Computed values

When Ti substituting for Sr in scheelite-type SrMoO4 (I41/a) (1 in 8) is calculated with HISS, the calculated widest gap in the density of states around E_F is 3.232 eV, the calculated ε(lowest unoccupied) − ε(highest occupied) is 2.519 eV, the total spin magnetic moment of the cell is 2 μ_B and the maximum spin magnetic moment on a single atom is 1.603 μ_B. When a neutral Te vacancy in In2TeS4 (I4/m) (28-atom cell) is calculated with r²SCAN, the calculated widest gap in the density of states around E_F is 1.923 eV and the calculated ε(lowest unoccupied) − ε(highest occupied) is 0.000 eV. We ran DSH on chalcopyrite CdSiAs2 (I-42d) and found that its calculated widest gap in the density of states around E_F is 1.487 eV and its calculated ε(lowest unoccupied) − ε(highest occupied) is 1.487 eV. Experimentally, CdSiAs2 (I-42d) has a band gap of 1.6 eV (chalcopyrite, 298 K). We ran HSE on stannite Cu2CdGeSe4 (I-42m) (remark: doubtful) and found that its calculated widest gap in the density of states around E_F is 0.863 eV. Experiment gives it a band gap of 1.29 eV (stannite, 300 K, indirect). When neutral antisite phosphorus on the arsenic sublattice (P(As)) in InAl3P3As (#5) (simulation box of 48 atoms) is calculated with DD-PBE0, the calculated widest gap in the density of states around E_F is 1.673 eV and the calculated ε(lowest unoccupied) − ε(highest occupied) is 1.673 eV. When a neutral native oxygen interstitial (O(i)) in VTaO4 (#13) (simulation box of 24 atoms) is calculated with HSE (remark: doubtful), the calculated widest gap in the density of states around E_F is 1.650 eV. When a neutral Ca vacancy (site 2 of 2) in Ca4Sn3GeN8 (R-3m) (32-atom cell) is calculated with DD-RSH-CAM (remark: doubtful: the run may have ended in a false, metastable or unconverged electronic or spin state), the calculated widest gap in the density of states around E_F is 1.477 eV and the calculated ε(lowest unoccupied) − ε(highest occupied) is 0.000 eV. When a neutral interstitial oxygen atom (O(i)) in YInSe2 (#160) (simulation box of 28 atoms) is calculated with AM05, the calculated widest gap in the density of states around E_F is 0.838 eV and the calculated ε(lowest unoccupied) − ε(highest occupied) is 0.838 eV. We ran HSE on MgTl2ZnF6 (#123) and found that its calculated widest gap in the density of states around E_F is 4.925 eV and its calculated ε(lowest unoccupied) − ε(highest occupied) is 4.925 eV. We ran HSE on a neutral interstitial oxygen atom (O(i)) in Si7CGe6 (#146) (simulation box of 28 atoms) (remark: doubtful) and found that its calculated widest gap in the density of states around E_F is 1.168 eV. When CsNaPH (#156) is calculated with HSE, the calculated widest gap in the density of states around E_F is 1.909 eV and the calculated ε(lowest unoccupied) − ε(highest occupied) is 1.909 eV. When Mo substituting for Sn in chalcopyrite ZnSnAs2 (I-42d) (1 in 8) is calculated with HSE, the calculated widest gap in the density of states around E_F is 1.035 eV, the calculated ε(lowest unoccupied) − ε(highest occupied) is 1.035 eV, the total spin magnetic moment of the cell is 2 μ_B and the maximum spin magnetic moment on a single atom is 1.692 μ_B. In the lab, undoped ZnSnAs2 (chalcopyrite, I-42d) shows a band gap of 0.73 eV (300 K). We ran r²SCAN on neutral antisite aluminum on the phosphorus sublattice (Al(P)) (site 2 of 4) in GaAl4P4As (#8) (simulation box of 30 atoms) and found that its calculated widest gap in the density of states around E_F is 0.516 eV and its calculated ε(lowest unoccupied) − ε(highest occupied) is 0.000 eV. When Ge substituting for O (site 1 of 4) in Ba2ZnO3 (C2/c) (1 in 12) is calculated with GAM, the calculated widest gap in the density of states around E_F is 1.073 eV and the calculated ε(lowest unoccupied) − ε(highest occupied) is 1.073 eV. When InAlP2 (Cm) is calculated with r²SCAN, the calculated widest gap in the density of states around E_F is 1.853 eV and the calculated ε(lowest unoccupied) − ε(highest occupied) is 1.853 eV. When In0.5Al0.5P (zincblende random alloy, F-43m) is measured, the smallest direct gap is 2.6 eV (film, low-temperature optical absorption). When Mg2Zn4S5Se (Cm) is calculated with DFT-LDA, the calculated widest gap in the density of states around E_F is 1.899 eV and the calculated ε(lowest unoccupied) − ε(highest occupied) is 1.899 eV. When Si substituting for B (site 2 of 4) in B3P2As (Pmm2) (1 in 12) is calculated with WC, the calculated widest gap in the density of states around E_F is 0.869 eV and the calculated ε(lowest unoccupied) − ε(highest occupied) is 0.000 eV. We ran r²SCAN on the neutral nitrogen vacancy (V(N)) (site 4 of 5) in Ga3Al3N5P (#8) (simulation box of 36 atoms) and found that its calculated widest gap in the density of states around E_F is 0.265 eV and its calculated ε(lowest unoccupied) − ε(highest occupied) is 0.000 eV. When neutral antisite antimony on the indium sublattice (Sb(In)) (site 7 of 8) in In8P7Sb (#160) (simulation box of 48 atoms) is calculated with CAM-B3LYP, the calculated widest gap in the density of states around E_F is 2.111 eV and the calculated ε(lowest unoccupied) − ε(highest occupied) is 2.111 eV. When bismuth at the sulfur position (Bi(S)) (site 1 of 4) in AuAsS4 (#2) (1 in every 24 substituted) is calculated with DFT-LDA, the calculated widest gap in the density of states around E_F is 0.689 eV and the calculated ε(lowest unoccupied) − ε(highest occupied) is 0.000 eV. We ran MGGAC on Au substituting for Ga in wurtzite GaAs (P63mc) (1 in 18) and found that its calculated widest gap in the density of states around E_F is 1.429 eV and its calculated ε(lowest unoccupied) − ε(highest occupied) is 0.000 eV. Measurements on GaAs (phase not stated) find a band gap of 1.43 eV (low-temperature grown). We ran r²SCAN+D3(BJ)-ATM on chalcopyrite zinc silicon phosphide (#122) and found that its calculated widest gap in the density of states around E_F is 1.531 eV and its calculated ε(lowest unoccupied) − ε(highest occupied) is 1.531 eV. Experiment gives ZnSiP2 (I-42d) a band gap of 2.1 eV (chalcopyrite, earlier experiments on single crystals). When a neutral Mg vacancy (next to 3 Se and 1 Te) in MgCd3Se2Te2 (P3m1) (48-atom cell) is calculated with CAM-B3LYP (remark: doubtful: a hybrid seldom loses a moment, so this one has probably kept a false state from its start), the calculated widest gap in the density of states around E_F is 1.470 eV, the calculated ε(lowest unoccupied) − ε(highest occupied) is 0.000 eV, the total spin magnetic moment of the cell is 0.000 μ_B and the maximum spin magnetic moment on a single atom is 0.128 μ_B. When antimony at the tellurium position (Sb(Te)) (4-fold site) in BaMgTe2O7 (#40) (1 in every 12 substituted) is calculated with HSE, the calculated widest gap in the density of states around E_F is 1.746 eV, the calculated ε(lowest unoccupied) − ε(highest occupied) is 1.746 eV, the total spin magnetic moment of the cell is 1 μ_B and the maximum spin magnetic moment on a single atom is 0.151 μ_B.